trigonal ordered CdSe0.5Te0.5 (P3m1, trigonal) was studied in HSE06 hybrid DFT, where its bulk modulus equals 44 GPa. CGe8Si3 (P3m1) was studied in MACE-MPA-0 (machine-learned potential), where its bulk modulus equals 75 GPa. hexagonal SrZnSn (P-6m2, hexagonal) was studied in MACE-MPA-0 (machine-learned potential), where its bulk modulus equals 37 GPa. rhombohedral LiScPb2O6 (R3, rhombohedral) was studied in DFT (PBEsol), where its bulk modulus equals 104 GPa. rhombohedral Ga7PAs4Sb2 (R3m, rhombohedral) (on the lattice of In7PAs4Sb2) was studied in r2SCAN meta-GGA, where its bulk modulus equals 19 GPa. Within rVV10, cubic Xe (Fm-3m, cubic) (at 4 GPa) is found to have a bulk modulus of 27 GPa. As measured, Xe (fcc, Fm-3m) at ambient pressure has a bulk modulus of 3.6 GPa. trigonal Cs2NaFeI6 (P-3m1, trigonal) was studied in PET-OMat-S (machine-learned potential), where its bulk modulus equals 5 GPa. BaPbUCoO6 (P4/nmm) was studied in DFT (PBEsol), where its bulk modulus equals 115 GPa. Within HSE06 hybrid DFT, cubic MoCr4Al (F-43m, cubic) is found to have a bulk modulus of 256 GPa. Within DFT (PBEsol), tetragonal TiMo4Ge3 (I4/mmm, tetragonal) (on the lattice of TiRu4Ge3) is found to have a bulk modulus of 301 GPa. cubic Rb3PoF (Pm-3m, cubic) was studied in PET-MAD-S 1.6 (machine-learned potential), where its bulk modulus equals 19 GPa. orthorhombic TaVO4 (Pmc2_1, orthorhombic) was studied in DFT (PBEsol), where its bulk modulus equals 88 GPa. tetragonal CdCuTiSe4 (I-4, tetragonal) was studied in MACE-MPA-0 (machine-learned potential) (remark: doubtful: it relaxed to a cell whose proportions differ from the given one's by over 8%), where its bulk modulus equals 17 GPa. Within PET-MAD-S 1.6 (machine-learned potential), HfZn3AlGa2 (P1) is found to have a bulk modulus of 85 GPa. Within SevenNet-0 (machine-learned potential), HfTiO4 (Cmmm) is found to have a bulk modulus of 207 GPa. Experiment gives HfTiO4 (columbite-type (alpha-PbO2), disordered cations, Pbcn) a bulk modulus of 147 GPa (ceramic, 300 K, high-pressure x-ray diffraction). Within PET-OMat-S (machine-learned potential), orthorhombic OsCo5Ga6 (Immm, orthorhombic) is found to have a bulk modulus of 178 GPa. cubic CoNi3Se4 (P-43m, cubic) was studied in DFT-LDA, where its bulk modulus equals 52 GPa. Na2LiMnH6 (P-3m1) was studied in DFT-LDA, where its bulk modulus equals 21 GPa. cubic ordered Ba0.5Ca0.5Sc2O4 (F-43m, cubic) was studied in rigid-ion Morse (force field), where its bulk modulus equals 130 GPa. Within DFT (PBEsol), tetragonal Co3Mo2Al (P4/mmm, tetragonal) (on the lattice of Ti3Mo2Al) is found to have a bulk modulus of 40 GPa. Within MACE-MPA-0 (machine-learned potential), tetragonal Rb5AuO2Se (P4/mmm, tetragonal) is found to have a bulk modulus of 22 GPa. Within r2SCAN meta-GGA, hexagonal Li2S (P6_3/mmc, hexagonal) is found to have a bulk modulus of 40 GPa. As measured, Li2S (Fm-3m) has a bulk modulus of 52 GPa. Mn3Sn (Pm-3m) was studied in r2SCAN meta-GGA (remark: not the ground state), where its bulk modulus equals 60 GPa. As measured, Mn3Sn (hexagonal kagome, antiferromagnetic, P63/mmc) has a bulk modulus of 64.5 GPa (single crystal, 300 K, resonant ultrasound spectroscopy). Within DFT (PBEsol), half-Heusler ErNiBi (F-43m, cubic) is found to have a bulk modulus of 81 GPa. tetragonal Zr2GeAs3 (P-4m2, tetragonal) was studied in DFT (PBEsol), where its bulk modulus equals 120 GPa. Within DFT-LDA, Ba2MgSeO6 (Fm-3m) is found to have a bulk modulus of 142 GPa. tetragonal ordered Cd0.25Zn0.5Hg0.25S (I-4, tetragonal) was studied in Stillinger-Weber (force field), where its bulk modulus equals 74 GPa. CsLi2I3 (P-4m2) was studied in HSE06 hybrid DFT, where its bulk modulus equals 13 GPa. Within HSE06+D3, COTe (R3m) is found to have a bulk modulus of 4 GPa. Ir8Pt (I4/mmm) was studied in DFT (PBEsol), where its bulk modulus equals 374 GPa. Within HSE06 hybrid DFT, cubic VCu3 (Pm-3m, cubic) is found to have a bulk modulus of 112 GPa. tetragonal ordered Ga0.8Al0.2As (I-4, tetragonal) was studied in GFN1-xTB (tight binding), where its bulk modulus equals 51 GPa.